According to r2SCAN+rVV10, FeGeScSe5 in No. 2 has a largest atomic moment of 3.27 μB, a magnetisation of 0.01 T, a size of the spin polarisation at Fermi level of 36 % and a lead of parallel spins over the best other order of -288 meV per magnetic atom.
At the DFT-r2SCAN level, AlIrMn2 in No. 62 shows a largest atomic moment of 3.66 μB, a magnetisation of 0.05 T, a size of the spin polarisation at Fermi level of 8 % and a lead of parallel spins over the best other order of -112 meV per magnetic atom.
According to r2SCAN+rVV10, Fe5AgSe2 in Amm2 (remark: the magnetic order is undecided) has a largest atomic moment of 3.22 μB, a magnetisation of 0.00 T, a size of the spin polarisation at Fermi level of 0.00 % and a lead of parallel spins over the best other order of 0.0 meV per magnetic atom.
According to DFT-r2SCAN, HfV2Co in P4mm (remark: the magnetic order is undecided) has a largest atomic moment of 1.45 μB, a magnetisation of 0.08 T, a size of the spin polarisation at Fermi level of 24 % and a lead of parallel spins over the best other order of -3 meV per magnetic atom.
At the DFT-r2SCAN level, O8Ru3 in No. 65 shows a largest atomic moment of 0.53 μB, a magnetisation of 0.00 T, a size of the spin polarisation at Fermi level of 0.00 % and a lead of parallel spins over the best other order of -9 meV per magnetic atom.
According to DFT-r2SCAN, As3KMn4 in No. 123 has a largest atomic moment of 3.96 μB, a magnetisation of 0.00 T and a lead of parallel spins over the best other order of -388 meV per magnetic atom.
At the DFT-r2SCAN level, C8MnTa7 in No. 225 shows a largest atomic moment of 3.42 μB, a magnetisation of 0.00 T, a size of the spin polarisation at Fermi level of 0.00 % and a lead of parallel spins over the best other order of -94 meV per magnetic atom.
According to DFT-r2SCAN, TiMn2Rh in P4/nmm has a largest atomic moment of 3.86 μB, a magnetisation of 0.16 T, a size of the spin polarisation at Fermi level of 12 % and a lead of parallel spins over the best other order of -104 meV per magnetic atom.
According to DFT-r2SCAN, AsFeInO in No. 129 has a largest atomic moment of 2.87 μB, a magnetisation of 0.00 T, a size of the spin polarisation at Fermi level of 0.00 % and a lead of parallel spins over the best other order of -210.6 meV per magnetic atom.
At the r2SCAN+rVV10 level, Cr3ScTe6 in No. 163 shows a largest atomic moment of 3.24 μB, a magnetisation of 0.40 T, a size of the spin polarisation at Fermi level of 72 % and a lead of parallel spins over the best other order of 18 meV per magnetic atom.
According to r2SCAN+U, C2Li2MnO8 in No. 2 has a largest atomic moment of 2.62 μB, a magnetisation of 0.00 T and a lead of parallel spins over the best other order of -19 meV per magnetic atom.
At the DFT-HSE06 level, Mo3O5 in No. 2 shows a largest atomic moment of 0.78 μB and a magnetisation of 0.00 T.
According to r2SCAN+U, AlCo2LaO5 in No. 9 has a largest atomic moment of 2.59 μB, a magnetisation of 0.00 T and a lead of parallel spins over the best other order of -25.3 meV per magnetic atom.
At the DFT-r2SCAN level, CCr2Mg in No. 164 shows a largest atomic moment of 2.13 μB, a magnetisation of 0.00 T, a size of the spin polarisation at Fermi level of 0.00 % and a lead of parallel spins over the best other order of -128.8 meV per magnetic atom.
According to DFT-r2SCAN, Fe5N2Ti6V in No. 166 has a largest atomic moment of 2.37 μB, a magnetisation of 0.42 T and a size of the spin polarisation at Fermi level of 23 %.
At the r2SCAN+rVV10 level, FeS4Y2 in No. 8 shows a largest atomic moment of 2.89 μB and a magnetisation of 0.00 T.
At the r2SCAN+U level, Mn5O12Si in No. 12 (remark: the magnetic order is undecided) shows a largest atomic moment of 2.51 μB, a magnetisation of 0.22 T and a lead of parallel spins over the best other order of -27 meV per magnetic atom.
At the DFT-r2SCAN level, NbFe4Al8 in I4/mmm shows a largest atomic moment of 1.90 μB, a magnetisation of 0.44 T, a size of the spin polarisation at Fermi level of 5 % and a lead of parallel spins over the best other order of 20 meV per magnetic atom.
According to r2SCAN+U, Fe2MnNa2O12P3 in No. 15 has a largest atomic moment of 4.30 μB, a magnetisation of 0.00 T and a lead of parallel spins over the best other order of -6 meV per magnetic atom.
According to DFT-r2SCAN, AuNi2 in No. 2 (remark: the magnetic order is undecided) has a largest atomic moment of 0.91 μB, a magnetisation of 0.45 T, a size of the spin polarisation at Fermi level of 53 % and a lead of parallel spins over the best other order of 0.0 meV per magnetic atom.
At the DFT-r2SCAN level, Ba2CaMnSe4 in No. 36 shows a largest atomic moment of 4.18 μB, a magnetisation of 0.00 T and a lead of parallel spins over the best other order of -36 meV per magnetic atom.
At the r2SCAN+U+rVV10 level, F7TaTi in No. 74 shows a largest atomic moment of 1.17 μB, a magnetisation of 0.16 T, a size of the spin polarisation at Fermi level of 100 % and a lead of parallel spins over the best other order of 10 meV per magnetic atom.
At the r2SCAN+U level, LiCoMn3O8 in P213 shows a largest atomic moment of 2.66 μB, a magnetisation of 0.80 T and a lead of parallel spins over the best other order of 3 meV per magnetic atom.
According to DFT-r2SCAN, Ba2Ti2Te5 in P2/c (remark: the magnetic order is undecided) has a largest atomic moment of 1.37 μB, a magnetisation of 0.07 T, a size of the spin polarisation at Fermi level of 84 % and a lead of parallel spins over the best other order of 0.0 meV per magnetic atom.
According to DFT-r2SCAN, Sr4CoN3 in C2/m (remark: the magnetic order is undecided) has a largest atomic moment of 1.87 μB, a magnetisation of 0.00 T, a size of the spin polarisation at Fermi level of 0.00 % and a lead of parallel spins over the best other order of -3 meV per magnetic atom.
According to DFT-r2SCAN, Co3Ge4MnNi4 in No. 58 has a largest atomic moment of 3.26 μB, a magnetisation of 0.10 T, a size of the spin polarisation at Fermi level of 8 % and a lead of parallel spins over the best other order of -56 meV per magnetic atom.
At the DFT-r2SCAN level, CrMoN5Sc2 in No. 156 shows a largest atomic moment of 2.31 μB, a magnetisation of 0.00 T, a size of the spin polarisation at Fermi level of 0.00 % and a lead of parallel spins over the best other order of -118 meV per magnetic atom.
According to DFT-r2SCAN, Fe3Ta in No. 122 has a largest atomic moment of 3.15 μB, a magnetisation of 1.47 T, a size of the spin polarisation at Fermi level of 4 % and a lead of parallel spins over the best other order of 137 meV per magnetic atom.
At the DFT-r2SCAN level, Co8Ni12P6Sc3 in No. 225 shows a largest atomic moment of 0.69 μB, a magnetisation of 0.18 T, a size of the spin polarisation at Fermi level of 58 % and a lead of parallel spins over the best other order of 12 meV per magnetic atom.
At the DFT-r2SCAN level, Ag2Cr5V3 in No. 99 (remark: the magnetic order is undecided) shows a largest atomic moment of 2.44 μB, a magnetisation of 0.11 T and a size of the spin polarisation at Fermi level of 49 %.
According to DFT-HSE06, nickelous carbonate in No. 182 has a largest atomic moment of 1.75 μB, a magnetisation of 0.50 T and a lead of parallel spins over the best other order of 1 meV per magnetic atom. In the lab, NiCO3 (R-3c) shows an ordered moment of 1.9 μB (for Ni, at 4.5 K, by neutron diffraction, on a powder).
At the DFT-r2SCAN level, AgCuF4 in No. 4 shows a largest atomic moment of 0.71 μB and a magnetisation of 0.00 T.